{"formula": "AlSb", "sg": "F-43m", "case": "interstitial Na, in the growth that favours it most, with chemical potentials relative to the elements of -0.67 eV for Na", "xc": "r2SCAN+rVV10 with HSE06 band edges", "remark": "a lower state may be missing; not checked against measurements", "ΔEf(q = +1) with the Fermi energy at the VBM [eV]": -0.01, "formation energy with the Fermi level at midgap [eV]": 0.87}
{"formula": "amorphous mixed oxide of indium, gallium and zinc in the atomic proportions 1:3:6", "case": "Zn atom (bonded to 4 O; 2.86 Å from the defect) at interstitial H (charge -1; as H on metal; nearest metals Zn at 1.7 Å, In at 1.9 Å, Zn at 2.8 Å, Zn at 2.9 Å and Zn at 3.2 Å)", "xc": "r2SCAN", "remark": "not checked against measurements; a learned potential made the glass; usually not the lowest form at this charge; without the cell's charged background, about 0.2 eV higher per unit of positive charge; with the core hole its sign may differ", "initial-state Zn 1s core-level binding energy shift relative to the Zn average in the defect-free film [eV]": 0.00, "defect-induced initial-state shift in the Zn 1s binding energy of the same atom [eV]": -0.05}
{"formula": "Mg on the Al site at the Σ3 (112)[1-10] symmetric tilt grain boundary of CsCl-type RuAl", "case": "with 1.15 solute atoms per square nanometre", "xc": "r2SCAN", "nearest-neighbor Mg-Ru distance (shortest) [Å]": 2.61, "nearest-neighbor Mg-Al distance (shortest) [Å]": 2.72, "Bader charge of the Mg solute [e]": 1.59, "change in grain boundary normal expansion with respect to the clean boundary [Å]": 0.02}
{"formula": "wet-chemical oxidation of the silicon–germanium bond in Si(GeH3)2(OH)–GeH3 (SiGe cluster model) by aqueous peracetic acid", "case": "microsolvated by 3 additional H2O, c(etchant) = 1 mol/L, oxidation in multiple steps", "xc": "PBE0-D3(BJ)/SMD//B3LYP-D4", "remark": "this method missed its lab check", "Gibbs energy change ΔG for forming the prereaction complex from the separated reactants at 25 °C [kJ mol⁻¹]": 16.2, "free energy of TS1 with respect to the isolated reactants at 25 °C (Si–O formation with 2 H transfers) [kJ mol⁻¹]": 77.2, "Gibbs energy of the addition intermediate at 25 °C measured from the isolated reactants [kJ mol⁻¹]": 73.6, "G(TS2) − G(separated reactants) at 25 °C (TS2: Ge–O formation, Si–Ge and O–O cleavage) [kJ mol⁻¹]": 78.7, "ΔGPC relative to isolated reactants (T = 25 °C) [kJ mol⁻¹]": -418.4}
{"formula": "cod adsorbed on Ir(211)", "case": "cod: 1,5-cyclooctadiene", "xc": "rev-vdW-DF2", "remark": "this method missed its lab check on binding energies", "Gibbs adsorption energy within the harmonic approximation at 200 °C and 10 Pa [eV]": -1.82, "Gibbs adsorption energy within the harmonic approximation at 300 °C and 10 Pa [eV]": -1.52, "Gibbs adsorption energy within the harmonic approximation at 400 °C and 10 Pa [eV]": -1.23}
{"formula": "clean Si(001)-(2×1) under +3.0% biaxial strain", "case": "reaction Al (second layer) + Si (top layer) → Al (top layer) + Si (second layer) (direct exchange between the top two layers; the two bonded atoms swap places directly, with no adatom or vacancy to help), A = 2.51 nm² per surface cell", "xc": "rev-vdW-DF2//r2SCAN+rVV10", "remark": "not checked against measurements; a bare dimer is flat rather than buckled in some state; its electronic state is in doubt; on this stretched face a flat dimer may be lower", "reaction energy (ΔE_rxn) [eV]": -0.47}
{"formula": "ordered Ge0.25Si0.75", "sg": "No. 115", "case": "nickel substitutional on silicon (Ni(Si)), ordered alloy, Wyckoff 1c, NN: 4 Si, d_avg = 2.36 Å, growth limit of lowest defect formation energy, Δμ(Ni) = -1.05 eV, Δμ(Si) = 0 eV vs. elements", "xc": "r2SCAN with HSE06 band edges", "remark": "not checked against measurements", "ΔEf(q = 0) with the Fermi energy at the VBM [eV]": 2.73, "ΔEf(q = -1) with the Fermi energy at the VBM [eV]": 3.26, "formation energy with the Fermi level at midgap [eV]": 2.73}
{"formula": "gas-phase reaction Al(N(CH3)2)Br2 → AlHBr2 + CH3NCH2", "xc": "optB88-vdW//PBE0-D3(BJ)", "remark": "not checked against measurements", "ΔH_rxn at 298 K [kJ mol⁻¹]": 171.6}
{"formula": "hydrogenated amorphous silicon carbonitride (SiCN:H) with 39% H (modelled as Si36N22C28H54)", "case": "reaction Si-N + H2O → Si-OH + H-N of one molecule with one Si-N bond, at one 1.79 Å bond picked for a low product, with the attacked Si bonded to 4 N, and the leaving N to 3 Si at angles of 112° and 127° to the bond", "xc": "r2SCAN on r2SCAN+rVV10 geometries", "remark": "barely checked against measurements; the glass is a bond-switching model; probably about 0.2 eV too low, to judge by coupled cluster on molecules", "saddle-point energy (isolated molecule + pristine glass taken as zero) [eV]": 2.40, "reaction barrier measured from the molecule's most stable state beside the bond [eV]": 1.09}
{"formula": "clean (100) surface of TiN", "case": "Zr atom (bonded to 3 N and 5 C, and to N of the surface) of intact adsorbed ZrCp(NMe2)3, 0.86 nm⁻² coverage", "xc": "RPBE ΔSCF on r2SCAN+rVV10 geometries", "remark": "its lab check passed, but had no case like this; its calibration, in a metal, may not carry over; less sure for a transition metal in a compound", "Zr 3d5/2 core-level binding energy relative to EF (calibrated against one experimental peak) [eV]": 180.72}
{"formula": "the reaction SiH(CH3)3* → Si(CH3)3* + H* on Ru(0001) precovered with 11.8 Si per nm²", "case": "1.02 nm² cell", "xc": "optB88-vdW//rev-vdW-DF2", "remark": "the same calculation in rev-vdW-DF2 missed its lab check on clean surfaces' barriers; the surface itself rearranges; counts from the reactant's rearranged layer", "transition-state energy relative to the gas-phase reactant [eV]": -0.24}
{"formula": "alpha-aluminium oxide", "case": "magnesium interstitial (Mg(i)), defect charge +2, concentration 1e20 cm⁻³, carrier-phonon scattering not included", "xc": "HSE06 (partly with r2SCAN force constants) + T-matrix and Boltzmann transport", "remark": "the same calculation in r2SCAN missed its lab check on dopants that give free carriers; the defect's scattering is probably a little low", "mean phonon relaxation rate due to defect scattering at 2 THz [ns⁻¹]": 0.78, "mean phonon relaxation rate due to defect scattering at 3 THz [ns⁻¹]": 4.0, "mean phonon relaxation rate due to defect scattering at 4 THz [ns⁻¹]": 14, "mean phonon relaxation rate due to defect scattering at 6 THz [ns⁻¹]": 130, "mean phonon relaxation rate due to defect scattering at 8 THz [ns⁻¹]": 180, "mean phonon relaxation rate due to defect scattering at 12 THz [ns⁻¹]": 190}
{"formula": "gas-phase reaction Hf(CH3O)(MeCp)2(CH3) → Hf(cyclo[C(CH2)CHCHCHCH])(MeCp)(CH3) + CH3OH", "xc": "ωB97M-V//PBE0-D3(BJ)", "remark": "not checked against measurements", "ΔH_rxn at 298 K [kJ mol⁻¹]": 236.7}
{"formula": "IrSi", "sg": "Pnma", "case": "(101) surface, outer planes as cut: Si/Ir2/Ir2/Si at depths of 0.0/0.2/1.9/2.1 Å, axes: 5.6 × 3.3 × 6.3 Å", "xc": "r2SCAN+rVV10//rev-vdW-DF2", "remark": "not checked against measurements", "work function Φ [eV]": 4.97, "measured": "IrSi (Pnma): work function = 5.08 eV (photoemission in UHV)"}
{"formula": "dipolar dissociation (DD) channel e⁻ + WO2F → F⁻ + [WO2]⁺ + e⁻ (gas phase)", "xc": "CCSD(T)//ωB97X-D3(BJ)", "remark": "not checked against measurements; some of this molecule's thresholds have a large triples correction", "0 K thermochemical limit for the reaction [eV]": 11.49}
{"formula": "IrF6", "sg": "Pnma", "xc": "r2SCAN+rVV10//rev-vdW-DF2", "remark": "open d shells are described poorly without a U; only collinear orders in a small cell were searched", "net magnetic moment per f.u. [Bohr magnetons]": 0.00, "largest site-resolved magnetic moment [Bohr magnetons]": 1.71}
{"formula": "wurtzite AlN with Er on 50% of the cation sites", "case": "stress-free, one quasi-random Al24Er24N48 cell", "xc": "r2SCAN+rVV10", "remark": "this method missed its lab check", "basal-plane high-frequency permittivity ε∞,11, 3 ∥ c": 5.44, "εzz^∞ (z ∥ c)": 5.62}
{"formula": "gas-phase electron-impact dissociative ionization e + IrHF3 → IrHF2⁺ + F + 2e", "xc": "r2SCAN-D4//ωB97X-D3(BJ)", "remark": "not checked against measurements", "0 K thermochemical limit for the reaction [eV]": 13.22}
{"formula": "O in place of N at the 180° domain wall on (10-10) in wurtzite AlN", "case": "the zigzag inversion boundary IDB*, at -2% biaxial strain across the polar axis, charge +1, one defect per 92 Å² of wall, wall moving held flat", "xc": "r2SCAN+rVV10", "remark": "not checked against measurements; uncorrected for its images' field, which can attract the wall", "migration barrier for the domain-wall step through the defect, easier direction [eV]": 3.570, "harder-direction activation barrier for a domain-wall step across the defect [eV]": 3.823, "overall migration barrier of the domain wall past the defect in the easier direction [eV]": 3.970, "overall activation energy for the domain wall to cross the defect, harder direction [eV]": 4.019}
{"formula": "atomic O adsorbed on β-Si3N4(0001) with 6.0 Si-H and 6.0 NH per nm²", "case": "coverage 0.67 per nm²", "xc": "r2SCAN+rVV10", "remark": "not checked against measurements; at best metastable, as a reacted form is lower in r2SCAN+rVV10; a bond of the surface opens", "E_slab+ads − E_slab − E_ads,free [eV]": -2.61, "E(adsorbate/surface) − E(surface) − ½E(O2) [eV]": 0.22}
{"formula": "2×1-reconstructed Si(001), otherwise H-terminated", "case": "reaction Cl* + H* → HCl(g) (recombinative desorption) with one atom from each of two neighbouring top atoms that aren't dimerised (SiH-Cl and GeH-H), A = 2.36 nm² per surface cell", "xc": "ωB97M-V//r2SCAN+rVV10 with a CCSD(T) cluster correction", "remark": "not checked against measurements", "overall reaction energy, products separated [eV]": 0.78, "surface reaction energy excluding product desorption [eV]": 0.63, "desorption energy of the gaseous product [eV]": 0.15}
{"formula": "the gas-phase dissociation Co(CO)(NO)(NCMe) → Co(NO)(NCMe) + CO", "case": "NCMe: acetonitrile", "xc": "ωB97M-V//ωB97X-D3(BJ)", "remark": "not checked against measurements; spin-contaminated", "D_0 [eV]": 1.03}
{"formula": "amorphous InZnO_x (In/Zn = 1/3)", "case": "Zn atom (bonded to 4 O and 1 H; to 4 O without the defect; 2.14 Å from the defect) at an O vacancy holding one H (charge -1; as H on metal; the missing O was bonded to 1 In and 3 Zn; nearest metals Zn at 1.5 Å, Zn at 1.8 Å, In at 2.0 Å, Zn at 2.5 Å and Zn at 3.1 Å)", "xc": "r2SCAN", "remark": "not checked against measurements; a learned potential made the glass; it may ionize in a larger cell; metals trap two of the electrons, and in HSE06 such forms are almost never as stable as charge +1; without the cell's charged background, about 0.2 eV higher per unit of positive charge; with the core hole its sign may differ", "initial-state Zn 1s core-level binding energy shift relative to the Zn average in the defect-free film [eV]": -0.05, "defect-induced initial-state shift in the Zn 1s binding energy of the same atom [eV]": 0.21}
{"formula": "the sublimation 1/2 Ta2(NEt2)4Cl6(s) → TaC8Cl3H20N2(g)", "case": "molecular crystal, space group P-1, 2 formula units per primitive cell", "xc": "r2SCAN+rVV10//rev-vdW-DF2", "remark": "the same calculation in rev-vdW-DF2 missed its lab check on differences between like compounds", "static sublimation energy without vibrational contributions [kJ mol⁻¹]": 132.7, "enthalpy of sublimation at 298 K, estimated as the static sublimation energy minus 2RT [kJ mol⁻¹]": 127.7}
{"formula": "a-InGaZnO4 cooled at a rate of 3 × 10¹² K/s", "case": "O atom (bonded to 2 In and 1 Ga; 3.03 Å from the defect) at an O vacancy (charge 0; the missing O was bonded to 1 In and 2 Ga; nearest metals Ga at 1.5 Å, Ga at 1.7 Å, In at 2.4 Å, In at 3.2 Å and Ga at 3.6 Å)", "xc": "r2SCAN", "remark": "not checked against measurements; a learned potential made the glass; with the core hole its sign may differ", "initial-state O 1s core-level binding energy shift relative to the O average in the defect-free film [eV]": -0.58, "defect-induced initial-state shift in the O 1s binding energy of the same atom [eV]": -0.14}
{"formula": "TeEt2 adsorbed on α-cristobalite SiO2(101) with 4.9 single silanols per nm²", "case": "molecular adsorbate, areal density 0.61 nm⁻²", "xc": "r2SCAN+rVV10", "net Bader charge of the adsorbate [e]": 0.09, "VL shift upon adsorption [eV]": -0.09}
{"formula": "LaPdTl", "sg": "No. 189", "case": "after r2SCAN structural relaxation", "xc": "LAK + Boltzmann transport with a constant relaxation time", "remark": "the same calculation in r2SCAN missed its lab check on Hall coefficients for a constant mean free path; so anisotropic that a polycrystal's value can lie far from the mean", "295 K ordinary Hall coeff. (low field, B along a, − for electrons, + for holes) [×10⁻¹⁰ m³/C]": 2.98, "initial slope dρ_H/dB of the ordinary Hall resistivity at 295 K for B ∥ c (negative if electron-like) [×10⁻¹⁰ m³/C]": 9.20, "ordinary Hall effect (OHE) coefficient averaged over orientations at 295 K (weak field, negative for electrons) [×10⁻¹⁰ m³/C]": 5.06}
{"formula": "Ti_3 cluster on 1L-WSe2", "case": "without surface reaction", "xc": "rev-vdW-DF2", "remark": "the same calculation in r2SCAN+rVV10 missed its lab check; rests on an intact structure that is metastable against reacting with the surface", "energy of the heaped or upright form less the flat-lying form [eV]": 2.00}
{"formula": "gaseous Ti(OMe)4⁻", "case": "doublet, anion of: tetramethoxotitanium", "xc": "ωB97X-D3(BJ)", "q_Hirshfeld(Ti) [e]": 0.49, "min. Hirshfeld charge, single OCH3 ligand [e]": -0.39, "most positive Hirshfeld fragment charge of a methoxo (OCH₃) ligand [e]": -0.36, "Hirshfeld Nα − Nβ for the Ti atom": 0.89, "lowest Hirshfeld spin population among the individual methoxo ligands": 0.02, "max. Hirshfeld spin population of one OCH3 group": 0.03}
{"formula": "reaction Rh(acac)(CO)2* + H* → Rh(CO)2* + Hacac* on Rh(111)", "case": "Hacac: acetylacetone (enol), acac: acetylacetonate", "xc": "optB88-vdW//rev-vdW-DF2", "remark": "this method puts whole depositions too far uphill", "reaction energy relative to isolated adsorbed species, without coadsorbate interactions [eV]": 0.45}
{"formula": "bimolecular gas-phase exchange Ga(CH3)3 + SiH2I2 → Ga(CH3)2I + SiH2ICH3", "xc": "r2SCAN-D4//ωB97X-D3(BJ)", "remark": "not checked against measurements", "ΔH‡ (298 K, singlet path, vs. separated reactants) [kJ mol⁻¹]": 79.6}
{"formula": "gaseous B(NH2)2", "case": "name: diamidoboron", "xc": "r2SCAN-D4//ωB97X-D3(BJ)", "remark": "not checked against measurements", "vertical ionization potential [eV]": 7.91, "ionization energy (adiabatic) [eV]": 5.95, "adiabatic electron affinity (AEA) [eV]": -0.13, "vertical detachment energy (VDE) of the anion [eV]": 0.05}